Compound  Space group  System  Theory  Remark  Result  measured
Sn4S7Te  Pm  neutral Sn-on-S antisite (site 4 of 7), 24-atom cell, from the pure elements  PET-OMAD-S (machine-learned potential)  doubtful: it includes the strain energy of another functional's geometry  formation energy 1.04 eV  -
AuAg5In2  Pbam  Cu substituting for Ag (site 3 of 3), 1 in 20  r2SCAN  -  density of states within about 0.4 eV of the Fermi energy 0.276 states/eV per atom  -
rock-salt titanium nitride  Fm-3m  -  HSE03  -  computed band gap 0.00 eV  band gap 0 eV (rock-salt (B1), a metal, no gap)
cubic ytterbium rhodium arsenide Yb4Rh7As6  Im-3m  -  r2SCAN  4f moments left out  density of states within about 0.4 eV of the Fermi energy 0.385 states/eV per atom; maximum spin magnetic moment on a single atom 0.000 Bohr magnetons  -
trigonal lanthanum cobalt gallium germanide La3CoGa3Ge2  P31m  neutral Ge vacancy, 27-atom host supercell  PBEsol+DMFT  -  max. long-lived d moment (PM state) 0.252 Bohr magnetons; highest instantaneous on-site magnetic moment of the d electrons 1.487 Bohr magnetons  -
trigonal magnesium copper arsenide MgCuAs  P3m1  neutral Cu vacancy (7-fold site), 54-atom host supercell  LDA  doubtful: the average over energy may be far from the value at the Fermi level itself, and can even change the other way  density of states within about 0.4 eV of the Fermi energy 0.096 states/eV per atom  -
tetragonal plutonium silicide Pu3Si2  P4/mbm  Si-site Ga, 1 of 12 replaced  r2SCAN  doubtful: it includes the strain energy of another functional's geometry  substitution energy E_sub 0.27 eV  -
monoclinic silver gold gallium fluoride Ag2AuGaF6  C2/m  neutral Au-on-Ag antisite defect, 30-atom host supercell  PBEsol  -  average nearest-neighbor outward relaxation at the defect site -0.004 Å; maximum host-atom displacement 0.075 Å  -
CdSnGe2O6  C2/c  -  PBEsol  -  a-axis lattice constant 10.63 Å; unit-cell parameter b 10.01 Å; unit-cell parameter c 5.370 Å; D_calc 5.598 g/cm^3; average nearest-neighbor distance ⟨dNN⟩ 1.837 Å; angle between the a and c axes of the conventional cell 101.2 °  -
Sr3Au2Sn2Pb2  Cm  -  HSE06  -  E_form -0.59 eV/atom  -
perovskite CrMn2SbO6  -  -  r2SCAN  not the ground state  a-axis lattice constant 5.219 Å; unit-cell parameter b 5.371 Å; unit-cell parameter c 9.182 Å  a = 5.218, b = 5.371 Å (300 K, neutron powder diffraction, on the paper's own axes)
ZnInSn  F-43m  (110) surface, 4.6 Å film  r2SCAN  -  vacuum work function 4.20 eV  -